Computed values

| Formula | Space group | System | measured | Functional | Remark | Result |
|---|---|---|---|---|---|---|
| CaCuP2O7 | P21/c | - | - | RPBE | in its own antiferromagnetic order | net spin moment 0.00 μB per atom |
| cubic Sc2O3 | Ia-3 | - | - | PBE0 | - | elastic stiffness constant C33 293 GPa; elastic stiffness constant C44 94.9 GPa; elastic stiffness constant C66 94.9 GPa |
| CsCl-type TlI | Pm-3m | - | zone-centre TO phonon = 53 cm⁻¹ (CsCl type, infrared absorption) | r2SCAN+D3 | - | zone-centre transverse optical phonon frequency 31.3 1/cm |
| CdCl2-type nickelous iodide | - | - | - | revPBE+D3 | D3 may have made this false | high-frequency relative permittivity 13.6 |
| fluorite cadmium difluoride | - | at the r2SCAN geometry | refractive index = 1.56 (C1 (fluorite), at 589 nm) | r2SCAN with independent particles and G0W0's gap, at 589 nm | - | refractive index 1.56; linear birefringence 0.000 |
| La3Se4 | I-43d | - | volume = 26.56 Å³/atom (diffraction) | MS2 | - | V/N 26.2 Å³ per atom |
| manganese selenophosphate | R-3 | geometry optimized at the r²SCAN+rVV10 level | optical gap = 2.27 eV (at an unstated temperature, by optical absorption) | G₀W₀@r2SCAN+U | - | calculated band gap 2.91 eV |
| galena (lead monosulfide) | - | - | highest zone-centre phonon = 65.04 cm⁻¹ (300 K, zone-centre TO phonon) | HSEsol | without LO-TO splitting | maximum zone-center phonon frequency (no LO-TO splitting) 59 1/cm |